Task: estimate the rev-vdW-DF2 result for ordered SnS<sub>0.5</sub>Se<sub>0.5</sub> in Pmn2<sub>1</sub>.
Answer: cell volume per atom 25.9 Å^3/atom

Q: What does revPBE give for vanadyl molybdate in I4mm?
A: The cell volume per atom is 16.9 Å^3/atom.
Measurements on VMoO5 (P4/n) find a volume of 13.30 Å³/atom (diffraction).